Simulation summary

## Pd₃Ti₂ (space group #63)
r2SCAN, from the optical spectrum results
plasma energy of the free electrons: 3.06 eV

## rhombohedral BN
r2SCAN+D4 results
static dielectric constant: 5.2
observed: BN (cubic): static permittivity = 7.1 (polycrystal, 298 K, hot-pressed compact of crystallites, infrared reflectivity oscillator analysis)

## orthorhombic HgO
DFT (PBEsol) results
formation energy: -0.36 eV/atom
observed: formation enthalpy = -91 kJ/mol, or -0.472 eV/atom (red, orthorhombic)

## NaI2F (space group P-6m2)
r2SCAN meta-GGA results
remark: without LO-TO splitting
highest zone-center phonon: 203 cm-1

## BiCd₂O₆As (space group #36)
r2SCAN meta-GGA results
remark: without LO-TO splitting
highest zone-center phonon: 823 cm-1

## ThTe₂BrCl (space group #2)
HSE06 hybrid DFT results
calculated least direct gap: 1.02 eV

## BaNa₄Te₂ (space group #6), wavelength: 1550, thickness: 10
r2SCAN+rVV10 results
least plasma energy over polarisations: 0.05 eV
ratio of the second-greatest to the greatest of the three principal plasma energies: 0.82
width of the clear window above the lowest plasmon: 1.24 eV
reflectance at 1550 nm: 69 %
plasmonic quality −ε1/ε2 at 1550 nm: 0.92
lightness L*: 51

## AlI₃ (space group #148)
derived from a calculation of effective masses (r2SCAN on HSE06+D3's structure, without spin-orbit coupling) results
ratio of the heavier carrier's mean mass to the lighter one's in r2SCAN: 1.64

## ordered Ga₀.₇₅Al₀.₂₅N (space group #25)
HSE06 hybrid DFT results
formation energy: -0.78 eV/atom

## Ga₂BaSi₂O₈ (space group #15)
r2SCAN meta-GGA results
density: 3.99 g/cm³
energy above competing phases: 10 meV/atom
cohesive energy: 5.84 eV/atom

## CsCl-type RbI
r2SCAN+rVV10 results
formation energy: -1.71 eV/atom
observed: RbI (Fm-3m): formation enthalpy = -330 kJ/mol (298 K, thermochemical table)

## Pd4ZnAl3 (space group R-3m), wavelength: 633, thickness: 10
PBEsol, for the best-conducting or the mean polarisation results
energy of the lowest plasmon for the best-conducting or the mean polarisation: 18.64 eV

## TaNbSe2Cl2 (space group P3m1)
r2SCAN+D4 results
volume: 21.2 Å³/atom

## LaAlSi2 (space group P-3m1)
r2SCAN meta-GGA results
density: 4.25 g/cm³
energy above competing phases: -2 meV/atom
cohesive energy: 4.78 eV/atom
states at Fermi level: 0.28 per eV per atom

## Nb₂N₃ (space group #115)
r2SCAN meta-GGA results
width of the clear window above the lowest plasmon: 0.07 eV
width of the hyperbolic range of photon energy: 0.50 eV
chroma C*: 3
lightness L*: 69
redness a*: -2
yellowness b*: 2

## Na2PdBr4 (space group C2/m)
r2SCAN+rVV10 results
volume: 27.2 Å³/atom

## SnCd₃Na₂As₄ (space group #8)
r2SCAN+rVV10 results
density: 5.41 g/cm³
energy above competing phases: 28 meV/atom
cohesive energy: 2.54 eV/atom
states at Fermi level: 0.07 per eV per atom

## YCI (space group #12)
r2SCAN+rVV10 results
width of the clear window above the lowest plasmon: 0.35 eV
width of the hyperbolic range of photon energy: 1.83 eV
chroma C*: 17
lightness L*: 55
redness a*: 16
yellowness b*: 4

## LiBiOS (space group P4/nmm)
r2SCAN+rVV10 results
density: 6.10 g/cm³
energy above competing phases: 45 meV/atom
cohesive energy: 3.77 eV/atom

## CsBr3 (space group Pnma)
r2SCAN+rVV10 results
density: 4.08 g/cm³
energy above competing phases: -14 meV/atom
cohesive energy: 2.41 eV/atom

## PbAs₂O₆ (space group #162)
r2SCAN meta-GGA results
static dielectric constant: 18.5

## Pb3As2 (space group R-3m)
rev-vdW-DF2 results
density: 8.74 g/cm³
energy above competing phases: -10 meV/atom
states at Fermi level: 0.21 per eV per atom

## Cs2AgGaF6 (space group R-3m)
r2SCAN+rVV10 results
density: 5.28 g/cm³
energy above competing phases: 15 meV/atom
cohesive energy: 4.04 eV/atom

## Sn₂GaBr₄Cl (space group #140)
r2SCAN meta-GGA results
electron mass in the lightest direction: 0.66 mₑ
electron mass in the heaviest direction: 1.23 mₑ
density-of-states mass of the electrons: 2.53 mₑ
electrons' distance to the next band at their edge: 0.17 eV
electrons' least distance to the next band, among the states near their edge: 0.00 eV
hole mass in the lightest direction: 1.49 mₑ